First-principles data

At the PBE level, L10 PdMn (remark: not the ground state) shows a density of 8.822 g/cm³, a mean distance to the nearest neighbour of 2.711 Å, a lattice constant a of 2.995 Å, a lattice constant c of 3.385 Å and a mean distance from the Pd site to its 8 nearest neighbours of 2.711 Å. Experimentally, PdMn (P4/mmm) has a = 2.877, c = 3.585 Å (diffraction).

At the HSE06 level, MoWS4 (space group P-6m2) shows a calculated band gap of 1.34 eV. When MoWS4 (alloy, P63/mmc) is measured, the band gap is 1.4 eV (photoluminescence at ambient conditions).

According to LDA, ordered Ga0.2Al0.8As (space group Imm2) has a longitudinal speed of sound in a polycrystal of 5.653 km/s, a transverse speed of sound in a polycrystal of 3.191 km/s and an elastic Debye temperature of 374.8 K.

According to PBE, HfZrSn2O8 (space group C2/m) has a hole mass (harmonic mean over directions) of 1.775 m_e.

According to PET-OMAD-S (machine-learned potential), TiSi (space group Cmmm) (+3% biaxial strain in the (001) plane, other dimensions held) has an energy relative to the unstrained cell of 22.18 meV/atom and a mean in-plane stress, positive in tension of 7.795 GPa.

According to r2SCAN, CrO (space group P42/mmc) (+0.8% biaxial strain in the (001) plane) (remark: doubtful) has a hole mass (harmonic mean over directions) of 4.399 m_e.

At the PBE level, SrHgAsBr (space group Pmm2) shows a volume of 32.8 Å³ per atom.

At the PET-OMat-S (machine-learned potential) level, LaAgOS (space group P3m1) (remark: without LO-TO splitting) shows a highest zone-center phonon frequency of 268 cm⁻¹.

According to PBEsol, HfTi3O8 (space group P2) (+1% uniaxial strain along [001]) has an energy relative to the unstrained cell of 0.776 meV/atom and a uniaxial stress, positive in tension of 2.493 GPa.

According to PBEsol, lithium calcium germanate (space group I-42m) (biaxial ε∥ = -0.5%, (001) plane) has a mean electron effective mass of 0.47 electron masses.

According to GLLB-SC, Sr2AlNbO6 (space group P4/mmm) (-0.8% biaxial strain in the (001) plane) has a calculated smallest direct gap of 2.696 eV.

At the CHGNet 0.3.0 (machine-learned potential) level, anatase titania (uniaxially strained by +1% along [110]) shows an energy relative to the unstrained cell of 0.397 meV/atom and a uniaxial stress, positive in tension of 1.141 GPa.